Benchmark for C22H10O4 (P-1)

Volume
- calculated, r²SCAN+rVV10: 9.92 Å³/atom
- experiment: 10.35 Å³/atom (113 K, diffraction)
- experiment: 10.54 Å³/atom (293 K, diffraction)